Simulation summary

Crystal, Space group, Case, Functional, Remark, Theoretical band gap [eV], measured
trigonal Ag4AuIn, P3m1, -, HSE06, -, 0.00, -
triclinic CoF12Sb2, P-1, "ultrathin sheet, N = 2 layers", GAM, -, 0.52, -
YAlSi2, P-3m1, -, MS1, -, 0.00, -
(001) monoclinic AlNaSe2 surface, C2/m, 11.3-Å-thick slab, HSE06, -, 3.66, -
cubic Bi3Ga, Pm-3m, -, BEEF-vdW, -, 0.00, -
ScZrS, P4/nmm, "(100) surface, 3.6 Å film", HSE06, -, 0.00, -
SmOF, R-3m, "(0001) surface, 12.8 Å film", PBEsol, -, 0.00, -
orthorhombic CrF8Mn2Sr, Cmmm, -, HSE06, not the ground state, 2.85, -
Rb2MnHgCl6, Fm-3m, -, HISS, not the ground state, 2.15, -
orthorhombic MoS4Ta, Pmma, "ultrathin sheet, N = 2 layers", r2SCAN+D3(BJ), -, 0.00, -
RhPt2Al4, C2/m, -, HSEsol, -, 0.00, -
(101) tetragonal GaRuSr surface, P4/nmm, 7.5-Å-thick slab, HSEsol, -, 0.00, -
(100) monoclinic Al2V5 surface, C2/m, 4.6-Å-thick slab, r2SCAN, -, 0.00, -
Mg4SnSb, P4/mmm, "(101) surface, 11.8 Å film", LDA, -, 0.00, -
(0001) rhombohedral La2O3 surface, R-3c, 10.3-Å-thick slab, PBEsol+D3(BJ), "doubtful: the pseudopotential, basis or grid may have caused an error", 2.94, "bulk La2O3 (P-3m1): band gap = 5.4 eV (single crystal, optical absorption edge)"
(110) orthorhombic Ag2GeHgSe2Te2 surface, Fmm2, 9.2-Å-thick slab, HSE06, -, 1.61, -
monoclinic ClIZr, C2/m, "ultrathin sheet, 1-layer-thick film", HSE06+D3, -, 1.29, -
orthorhombic In2Ti, Cmmm, -, PBEsol, -, 0.00, -
Ti2CO, -, "(110) film, about 8 Å thick", HSE06, -, 0.00, -
hexagonal NiP2Zr2, P63/mmc, -, HSE06, -, 0.00, -
monoclinic ordered Hg0.5Zn0.5S0.25Te0.75, Cm, -, HSE12, -, 0.91, -
(110) monoclinic ordered Ga0.7Al0.3 surface, C2/m, 3.8-Å-thick slab, PBEsol, -, 0.00, -
rhombohedral HfInSe2, R3m, -, LDA, -, 0.00, -
orthorhombic MnPd2Pt2Zn3, Pmmm, -, r2SCAN, -, 0.00, -
(110) tetragonal Fe4NiPd4 surface, I4/mmm, 11.4-Å-thick slab, HSEsol, -, 0.00, -
(311) antifluorite Mg2Si surface, -, 11.4-Å-thick slab, LDA, doubtful: the gap is so narrow that the bands may be crossed or inverted, 0.02, "bulk Mg2Si (antifluorite, Fm-3m): band gap = 0.77 eV (0 K, indirect)"
LaAg2Zn2, I4/mmm, "(100) surface, 4.3 Å film", HSE12s, -, 0.00, -
(101) tetragonal FeIn2S4 surface, I-42m, 9.9-Å-thick slab, PBEsol+DMFT, -, 0.86, "bulk FeIn2S4 (alloy, Fd-3m): band gap = 1.46 eV (20 K, optical transmission)"
MgHgZn2S4, Cm, -, HSE06, -, 2.03, -
(100) triclinic Ni2Pd13 surface, P-1, 9.3-Å-thick slab, PBEsol, -, 0.00, -
rhombohedral AsBaLaSe, R3m, -, HSE06, -, 1.27, -
(10-10) hexagonal InPdSr surface, P-62m, 19.6-Å-thick slab, LDA, -, 0.00, -